Computed values

[GW (G0W0 from PBEsol)] gallium arsenide (GaAs), ε_[001] = +1.5%, uniaxial: calculated smallest direct gap = 1.100 eV [expt.: unstrained GaAs (cubic, F-43m): band gap = 1.35 eV]
[PET-OMat-S (machine-learned potential)] Cd2ZnSeTe2 [I-4m2]: lowest optical phonon at the zone centre (negative if imaginary) = 39.34 cm⁻¹, mean lattice thermal conductivity at 300 K = 5.425 W/(m K), lattice thermal conductivity across the c axis at 300 K = 5.862 W/(m K), mean lattice thermal conductivity at 300 K with a single isotope of each element = 5.541 W/(m K)
[PBE] NaCl-type potassium bromide: bulk modulus = 14 GPa [expt.: bulk modulus = 14.8 GPa (NaCl structure, 298 K, adiabatic)]
[PET-OMAD-S (machine-learned potential)] perovskite potassium magnesium fluoride [Pm3̄m, cubic]: volume = 12.7 Å³ per atom [expt.: volume = 12.67 Å³/atom (diffraction)]